First-principles data

wolframite-type scandium orthotantalate [#13]
functional: hybrid DFT (HSE06)
theoretical direct gap E_g^dir: 5.86 eV
theoretical fundamental gap including spin–orbit effects: 5.84 eV

tetragonal TlLaMo₂O₈(100) [#82]
functional: DFT (r2SCAN)
surface energy: 0.55 J/m2

orthorhombic BaB₂Se₆ [#64]
functional: r²SCAN+rVV10
heat of formation: -0.69 eV atom⁻¹

rhombohedral Sc₃Rh₄Zn [#166]
functional: DFT (r2SCAN)
modulus of rigidity: 65 GPa
E: 172 GPa

monoclinic HfNb₃C₄(311̄) [#12]
functional: DFT (r2SCAN)
vacuum work function: 3.46 eV

tetragonal CaHf₄N₅(310) [#87]
functional: DFT (r2SCAN)
surface energy: 1.47 J/m2

trigonal CaMn₂Bi₂ [#164]
functional: DFT (r2SCAN)
ρ: 6.69 g/cm³
energy above the convex hull of competing phases: -12 meV atom⁻¹
atomization energy per atom: 3.04 eV atom⁻¹

tetragonal Ba₄Hf₃S₁₀ [#139]
functional: r²SCAN+rVV10
heat of formation: -2.19 eV atom⁻¹

tetragonal MgBeSn₂As₄ [#82], Mgᵢ center
functional: r²SCAN+rVV10, against HSE06's band edges
E_C − E_D: 0.30 eV
deepest defect level measured from the nearest band edge: 0.30 eV

tetragonal Cd₄BeTe₅ [#82], As_Te center
functional: the study of a defect (r²SCAN+rVV10, against HSE06's band edges, with one trapped carrier's self-interaction removed)
ΔE_f of the defect at midgap under optimal growth conditions for its formation: 0.38 eV
formation energy of the defect on its preferred site (Fermi level at midgap, most favourable chemical potentials): 0.38 eV

rhombohedral Sr₂RhCu [#160]
functional: r²SCAN+rVV10
modulus of rigidity: 12 GPa
E: 32 GPa

BaZrGe3O9 [P-6c2]
functional: DFT (r2SCAN)
heat of formation: -2.48 eV atom⁻¹

orthorhombic TcAl₂ [#63]
functional: DFT (r2SCAN)
magnetic moment per atom: 0.00 Bohr magnetons per atom

trigonal La₄Se₂I₃ [#164]
functional: r²SCAN+rVV10
ρ: 6.00 g/cm³
energy above the convex hull of competing phases: 23 meV atom⁻¹
atomization energy per atom: 4.81 eV atom⁻¹
density of states at the Fermi level: 0.61 per eV per atom

Ruddlesden-Popper SrHo₂Al₂O₇
functional: DFT (r2SCAN)
cell volume per atom: 11.0 A^3/atom

rhombohedral Bi₂MgSnO₆ [#146]
functional: DFT (r2SCAN)
separation between the STH level and the top of the valence band: 1.38 eV
STH binding energy: 0.57 eV

tetragonal NdBi₂O₄Cl [#123]
functional: DFT (r2SCAN)
cell volume per atom: 17.5 A^3/atom
lab value: volume 17.16 Å³/atom (diffraction)

trigonal Nb₁₀Ge₆C [#162]
functional: DFT (r2SCAN)
ρ: 8.44 g/cm³
atomization energy per atom: 6.21 eV atom⁻¹
density of states at the Fermi level: 0.543 per eV per atom

BaAu3In3 [Pmmn], (001) surface
functional: DFT (r2SCAN)
remark: on the Ba side of (001), N next to Ba, H to Au and Ba
activation barrier E_a for dissociative adsorption of NH₃(g) calculated with the r2SCAN functional: 0.37 eV
dissociation barrier of adsorbed NH₃ (r2SCAN): 1.00 eV
transition-state energy E_TS for dissociative adsorption of NH₃ (r²SCAN): 0.37 eV

rhombohedral Ta₂Mo₅(112̄6) [#166]
functional: DFT (r2SCAN)
surface energy: 3.45 J/m2

orthorhombic ZrCoSi(201) [#62]
functional: DFT (r2SCAN)
surface energy: 2.21 J/m2

orthorhombic copper antimony disulphide [#62]
functional: DFT (r2SCAN)
modulus of rigidity: 9 GPa
E: 23 GPa

rhombohedral RhPt [#166]
functional: DFT (r2SCAN)
modulus of rigidity: 111 GPa
E: 295 GPa

CuGaSeS [I212121], (101) surface
functional: DFT (r2SCAN)
surface energy: 0.51 J/m2

orthorhombic Ti₃AsN(131) [#63]
functional: DFT-PBEsol
vacuum work function: 3.83 eV

tetragonal Ag₂CdSiTe₄ [#82]
functional: derived from a search for surface states (r²SCAN+rVV10)
remark: a learned potential puts a cut that couldn't be used 0.07 J/m² lower
surface band gap as a percentage of the bulk gap at the semi-local level: 87 %

monoclinic La₃Si₂O(010) [#15]
functional: r²SCAN+rVV10
vacuum work function: 2.65 eV

cubic Ta₃Al(211) [#223]
functional: r²SCAN+rVV10
surface energy: 2.53 J/m2

orthorhombic Sc₂TeS₂ [#71], Niᵢ center
functional: the study of a defect in HSE06 (with r²SCAN+rVV10's lattice and size correction)
donor ionisation energy E_C − E_D calculated with HSE06: 0.23 eV

orthorhombic ScTiP(210) [#62]
functional: DFT (r2SCAN)
surface energy: 1.55 J/m2

tetragonal YNbSi(001) [#129]
functional: DFT (r2SCAN)
remark: on (001), next to Y
r2SCAN dissociative adsorption energy of H₂ (adjacent fragments): -1.05 eV

monoclinic Ba₂GeSe₄ [#11]
functional: r²SCAN+rVV10
cell volume per atom: 30.8 A^3/atom
lab value: volume 30.72 Å³/atom (diffraction)